Calculations on a H<sub>i</sub> center in fcc nickel with r²SCAN yield a binding energy for single-H insertion of -0.24 eV, a change in cell volume induced by one extra hydrogen atom of 2.1 Å^3, a M<sub>tot</sub>(host cell + one H atom) − M<sub>tot</sub>(host cell) of -0.46 Bohr magnetons and a decrease in total magnetic moment on adding one H atom of 0.46 Bohr magnetons.
In the lab, Sr2CdTeO6 (P21/c) shows a band gap of 3.8 eV (powder, diffuse reflectance). With HSE, we obtain for Sr<sub>2</sub>CdTeO<sub>6</sub> in P2<sub>1</sub>/c a computed energy gap of 3.62 eV.
Calculations on Ba<sub>5</sub>VMo<sub>4</sub>O<sub>20</sub> in P-1 with r2SCAN+U yield a G of 25 GPa and a tensile modulus of 65 GPa.
With r2SCAN+rVV10, we obtain for Ba5Zn3O in P4/nmm a bulk modulus K of 23 GPa.
With r²SCAN, we obtain for Tb<sub>4</sub>Zr<sub>2</sub>N<sub>5</sub> in R-3m an average volume per atom of 15.3 Å^3/atom.
Calculations on Fe<sub>4</sub>BSb<sub>2</sub> in I4/mcm with r²SCAN yield an E<sub>f</sub> of 0.03 eV/atom.
Calculations on Rb<sub>2</sub>LaCo<sub>4</sub>Ge<sub>4</sub> in I4/mmm with r2SCAN+rVV10 yield an E<sub>f</sub> of -0.24 eV/atom.
With r²SCAN, we obtain for the (421) face of Hf<sub>2</sub>Ta<sub>4</sub>Rh<sub>5</sub>Ir<sub>2</sub>Sb<sub>7</sub> in C2 (remark: may be polar) a surface energy per unit area of 1.79 J/m2.
Calculations on CuNi3Te4 in C2/m with r2SCAN+rVV10 yield a G of 32 GPa and a tensile modulus of 87 GPa.
Calculations on KMnP3O9 in P-6c2 with r2SCAN+U yield a density ρ of 2.81 g/cm3 and an E<sub>compound</sub> − E<sub>competing</sub> phases of -5 meV per atom.
Calculations on Li<sub>2</sub>ZnGeSe<sub>2</sub>S<sub>2</sub> in Pmn2<sub>1</sub> (anion: S) with r2SCAN+rVV10 yield a hydrolysis reaction energy ΔE for H<sub>2</sub>S generation of 0.02 eV per H₂O.
With HSE, we obtain for MgZn<sub>2</sub>Be<sub>3</sub>Te<sub>6</sub> in C2 a computed energy gap of 2.85 eV.
Calculations on the (101) face of CdBeSiTe<sub>4</sub> in I-4 with r2SCAN+rVV10 yield a surface energy per unit area of 0.38 J/m2.
Calculations on the (001) surface of K4Zn3H2F8 in I4/mmm with r²SCAN yield a surface energy per unit area of 0.12 J/m2.
With r²SCAN, we obtain for SrSiC<sub>3</sub> in P6/mmm a density ρ of 3.38 g/cm3, an E<sub>compound</sub> − E<sub>competing</sub> phases of 26 meV per atom, an E<sub>coh</sub> of 6.06 eV/atom and a Fermi-level density of states of 0.29 per eV per atom.
Calculations on RbLi2Mn3SbAs2 in P4/nmm with r²SCAN yield a bulk modulus K of 31 GPa.
With r²SCAN, we obtain for Y<sub>4</sub>Ru<sub>3</sub>Pt<sub>9</sub> in Pm-3m a computed energy gap of 0.00 eV.
With r²SCAN, we obtain for the (01-18) surface of CaSmAlSiO6 in R3 a surface energy per unit area of 1.54 J/m2.
With r²SCAN, we obtain for Hf<sub>4</sub>Ti<sub>2</sub>TlPbB<sub>10</sub> in P3m1 a computed energy gap of 0.00 eV.
With GGA-PBEsol, we obtain for RbTa<sub>7</sub>Mo<sub>2</sub>N<sub>10</sub> in P-6m2 a density ρ of 12.75 g/cm3, an E<sub>compound</sub> − E<sub>competing</sub> phases of 43 meV per atom and a Fermi-level density of states of 0.07 per eV per atom.
With r²SCAN, we obtain for AcSn<sub>3</sub> in I4/mmm an E<sub>f</sub> of -0.48 eV/atom.
With r²SCAN, we obtain for YNiSn in Pnma an E<sub>f</sub> of -0.71 eV/atom.
With r²SCAN, we obtain for Sc3Hf11C13 in R3m an average volume per atom of 13.1 Å^3/atom.
With r²SCAN, we obtain for the (100) face of cubic SrNbO<sub>3</sub> a surface energy per unit area of 1.31 J/m2.